- CrHfSb<sub>2</sub> [P-3m1], +2% isotropic strain within the (0001) plane: DFT-LDA net moment 0.00 μB/atom
- MnSb [P6<sub>3</sub>/mmc], Pnma symmetry before optimization: DFT (PBEsol) net moment 1.44 μB/atom; vs measured: net moment 1.8 μB/atom
- GeSb2Te4 [R-3m], +2% uniaxial strain along [1-100], other dimensions held: DFT (PBEsol) energy relative to the unstrained cell 2.487 meV/atom, uniaxial stress, positive in tension 1.337 GPa
- GeInScTe<sub>4</sub> [I-4m2]: DFT (PBEsol) density of states within about 0.2 eV of the Fermi level 0.372 states/eV per atom
- Al<sub>2</sub>As<sub>2</sub>InP [Imm2]: DFT (PBE) volume 24.4 Å³/atom
- hcp Cu, +2% isotropic strain within the (0001) plane: DFT (PBE) (remark: doubtful) energy relative to the unstrained cell 7.948 meV/atom
- orthorhombic Ba<sub>2</sub>Cu<sub>3</sub>O<sub>7</sub>Sm, -2% isotropic strain within the (001) plane: DFT (PBEsol) net moment 0.35 μB/atom
- GeO<sub>8</sub>Sn<sub>3</sub> [Immm], biaxially strained by +1.5% in the (100) plane, cell otherwise fixed: rigid-ion Morse (force field) energy relative to the unstrained cell 7.745 meV/atom, mean in-plane stress, positive in tension 7.034 GPa